DFT results

In the lab, YCu (Pnma) shows a Debye temperature of 260 K (calorimetric, calorimetry 2-80 K). With PET-OMat-S (machine-learned potential), we obtain for B2 YCu a longitudinal sound velocity vl (polycrystalline) of 4.350 km/s, a vt (polycrystal) of 2.356 km/s and a Debye temperature from elastic constants of 284.1 K.
Calculations on Sc2ZnO4 (Fd-3m) with MACE-MPA-0 (machine-learned potential) yield a longitudinal sound velocity vl (polycrystalline) of 7.691 km/s, a vt (polycrystal) of 4.060 km/s and a Debye temperature from elastic constants of 586.3 K.
In experiments on HgSe (F-43m), the Debye temperature is 151 K (zincblende, from elastic constants, low-temperature limit). Calculations on zinc-blende HgSe (F-43m) with revPBE+D3(BJ) yield a longitudinal sound velocity vl (polycrystalline) of 2.816 km/s, a vt (polycrystal) of 1.154 km/s and a Debye temperature from elastic constants of 126.4 K.
With WC, we obtain for BaSrPb2O6 (Fm-3m) (remark: doubtful) a longitudinal sound velocity vl (polycrystalline) of 5.024 km/s, a vt (polycrystal) of 2.834 km/s and a Debye temperature from elastic constants of 372.9 K.
As measured, InTe (I4/mcm) has a Debye temperature of 169 K (single crystal, calorimetric, T^3 term of the specific heat). Calculations on indium(II) telluride-II with PET-OMat-S (machine-learned potential) yield a longitudinal sound velocity vl (polycrystalline) of 3.349 km/s, a vt (polycrystal) of 1.702 km/s and a Debye temperature from elastic constants of 180.5 K.
Calculations on NbCd3 (Pm-3m) with PET-OMat-S (machine-learned potential) yield a longitudinal sound velocity vl (polycrystalline) of 4.519 km/s, a vt (polycrystal) of 2.514 km/s and a Debye temperature from elastic constants of 306.6 K.
With PET-MAD-S 1.6 (machine-learned potential), we obtain for antiperovskite Sc3InC (Pm-3m) a longitudinal sound velocity vl (polycrystalline) of 6.666 km/s, a vt (polycrystal) of 4.193 km/s and a Debye temperature from elastic constants of 517.6 K.
Calculations on Co2ZrGa Heusler alloy with MACE-MPA-0 (machine-learned potential) yield a longitudinal sound velocity vl (polycrystalline) of 5.757 km/s, a vt (polycrystal) of 3.007 km/s and a Debye temperature from elastic constants of 417.0 K.
Calculations on KOs2S6 (Fd-3m) with PET-OMat-S (machine-learned potential) yield a longitudinal sound velocity vl (polycrystalline) of 4.424 km/s, a vt (polycrystal) of 2.433 km/s and a Debye temperature from elastic constants of 277.3 K.
Calculations on B2 AuY with MACE-MPA-0 (machine-learned potential) yield a longitudinal sound velocity vl (polycrystalline) of 3.541 km/s, a vt (polycrystal) of 1.807 km/s and a Debye temperature from elastic constants of 210.4 K.
Calculations on TiCr3N4 (Pm-3m) with PET-OMat-S (machine-learned potential) yield a longitudinal sound velocity vl (polycrystalline) of 8.254 km/s, a vt (polycrystal) of 4.417 km/s and a Debye temperature from elastic constants of 706.4 K.
When unstrained ZnO (P63mc) is measured, the transverse speed of sound is 2.73 km/s (303 K). When unstrained ZnO (hexagonal, point group 6mm, P63mc) is measured, the longitudinal speed of sound is 6400 m/s (single crystal, extensional mode). When unstrained ZnO (zincite, P63mc) is measured, the Debye temperature is 410 K (from elastic constants). With MACE-MPA-0 (machine-learned potential), we obtain for zinc monoxide (R-3m) (using the NiO cell parameters) a longitudinal sound velocity vl (polycrystalline) of 7.028 km/s, a vt (polycrystal) of 3.392 km/s and a Debye temperature from elastic constants of 534.2 K.
Calculations on HfMn (Pm-3m) with MACE-MPA-0 (machine-learned potential) yield a longitudinal sound velocity vl (polycrystalline) of 4.348 km/s, a vt (polycrystal) of 2.515 km/s and a Debye temperature from elastic constants of 330.1 K.
With MACE-MPA-0 (machine-learned potential), we obtain for La3Mg (Pm-3m) a longitudinal sound velocity vl (polycrystalline) of 2.858 km/s, a vt (polycrystal) of 1.681 km/s and a Debye temperature from elastic constants of 171.2 K.
With SevenNet-0 (machine-learned potential), we obtain for BaCaZr2O6 (Fm-3m) a longitudinal sound velocity vl (polycrystalline) of 7.314 km/s, a vt (polycrystal) of 4.134 km/s and a Debye temperature from elastic constants of 556.0 K.
With PET-OMAD-S (machine-learned potential), we obtain for PtInGa (F-43m) a longitudinal sound velocity vl (polycrystalline) of 3.536 km/s, a vt (polycrystal) of 1.417 km/s and a Debye temperature from elastic constants of 177.2 K.